DFT results

[PET-OMat-S (machine-learned potential)] ordered Hg0.5Zn0.5Se (P3m1) (remark: without LO-TO splitting): ω_max(Γ) = 194 1/cm
[DFT-PBEsol] MoS2, sheet (remark: without LO-TO splitting): ω_max(Γ) = 475 1/cm
[EAM (force field)] MgAg2 (Cmcm) (remark: without LO-TO splitting): ω_max(Γ) = 295 1/cm
[DFT-PBEsol] ScLuO3 (P3m1) (remark: without LO-TO splitting): ω_max(Γ) = 550 1/cm
[DFT (LDA)] NbZrC2 (P4/mmm) (remark: without LO-TO splitting): ω_max(Γ) = 636 1/cm
[DFT-PBEsol] hcp Ir (P63/mmc), at 10 GPa (remark: without LO-TO splitting): ω_max(Γ) = 228 1/cm
[PBE+D3(BJ)] GaAs (F-43m), using the GaP cell parameters (remark: without LO-TO splitting): ω_max(Γ) = 309 1/cm [lab value: unstrained GaAs (F-43m): highest zone-centre phonon = 267.5 cm⁻¹ (zone-centre TO phonon)]
[DFT-PBEsol] HfSe (P-6m2) (remark: without LO-TO splitting): ω_max(Γ) = 220 1/cm
[SevenNet-l3i5 (machine-learned potential)] MgAgZnGe (F-43m) (remark: without LO-TO splitting): ω_max(Γ) = 188 1/cm
[PET-OMAD-S+D3(BJ) (machine-learned potential)] SnPtS4 (P-3m1) (remark: doubtful: it relaxed to a cell whose proportions differ from the given one's by over 8%; without LO-TO splitting): ω_max(Γ) = 339 1/cm
[DFT-r2SCAN] CdZnTe2 (P3m1) (remark: without LO-TO splitting): ω_max(Γ) = 171 1/cm
[PET-OMAD-S (machine-learned potential)] rock-salt LaP (Fm-3m), -3% biaxial strain parallel to (001) (remark: without LO-TO splitting): ω_max(Γ) = 197 1/cm
[CHGNet 0.3.0 (machine-learned potential)] Cs2SiF6 (Fm-3m), at a pressure of 2.5 GPa (remark: without LO-TO splitting): ω_max(Γ) = 655 1/cm [lab value: Cs2SiF6 (Fm-3m) at ambient pressure: highest zone-centre phonon = 723 cm⁻¹ (powder, infrared absorption in Nujol mull)]
[SevenNet-0 (machine-learned potential)] ordered Ga1.5Al0.5AsBi (Cm) (remark: without LO-TO splitting): ω_max(Γ) = 313 1/cm
[Stillinger-Weber (force field)] ordered Cd0.5Zn0.5Se0.5Te0.5 (R3m), +1.6% biaxial strain in (0001), no Poisson relaxation (remark: without LO-TO splitting): ω_max(Γ) = 290 1/cm
[PBE+D3(BJ)] ordered Ga0.5Al0.5As0.5Sb0.5 (R3m), +1% biaxial strain parallel to (0001) (remark: without LO-TO splitting): ω_max(Γ) = 358 1/cm
[DFT-PBEsol] anti-CdCl2-type Cs2O (R-3m), -3.6% biaxial strain in the (0001) plane, other dimensions held (remark: without LO-TO splitting): ω_max(Γ) = 313 1/cm
[GFN1-xTB (tight binding)] B1 VC, at a pressure of 12 GPa (remark: without LO-TO splitting): ω_max(Γ) = 484 1/cm
[PET-OMat-S+D3(BJ) (machine-learned potential)] AuAlTeSe (Pmm2) (remark: without LO-TO splitting): ω_max(Γ) = 281 1/cm
[MACE-MPA-0 (machine-learned potential)] diamond-cubic Ge (Fd-3m) (remark: without LO-TO splitting): ω_max(Γ) = 274 1/cm [lab value: highest zone-centre phonon = 301 cm⁻¹ (diamond type, Raman scattering)]
[PET-OMat-S (machine-learned potential)] Ga4TeSe2S (Cm) (remark: without LO-TO splitting): ω_max(Γ) = 326 1/cm
[PET-OMAD-S+D3(BJ) (machine-learned potential)] cubic SrZrO3 (Pm-3m) (remark: without LO-TO splitting): ω_max(Γ) = 581 1/cm
[DFT-PBEsol] CoAgAl2 (P4/mmm), -1% uniaxial strain along [001] (remark: without LO-TO splitting): ω_max(Γ) = 358 1/cm
[Stillinger-Weber (force field)] Cd7Se2Te5 (R3m) (remark: without LO-TO splitting): ω_max(Γ) = 236 1/cm
[GFN1-xTB (tight binding)] NbMoS3Se (P3m1) (remark: doubtful: it relaxed to a cell whose proportions differ from the given one's by over 8%; without LO-TO splitting): ω_max(Γ) = 389 1/cm
[PET-OMAD-S (machine-learned potential)] W2MoSi6 (C222), +1% biaxial strain in the (100) plane (remark: without LO-TO splitting): ω_max(Γ) = 399 1/cm
[DFT (LDA)] chalcopyrite CdGeAs2 (I-42d) (remark: without LO-TO splitting): ω_max(Γ) = 264 1/cm [lab value: highest zone-centre phonon = 273.7 cm⁻¹ (room-temperature micro-Raman)]
[optB88-vdW] CdZnSe2 (P3m1) (remark: without LO-TO splitting): ω_max(Γ) = 206 1/cm
[SevenNet-l3i5 (machine-learned potential)] TiWN2 (Pmm2) (remark: without LO-TO splitting): ω_max(Γ) = 593 1/cm
[MACE-MPA-0 (machine-learned potential)] SrSi2 (I4/mmm) (remark: without LO-TO splitting): ω_max(Γ) = 492 1/cm
[PET-OMat-S (machine-learned potential)] Pb3Sn2S7 (I4/mmm) (remark: without LO-TO splitting): ω_max(Γ) = 337 1/cm
[DFT (LDA)] InAlNSb (P3m1), -2% uniaxial strain along [0001] (remark: without LO-TO splitting): ω_max(Γ) = 679 1/cm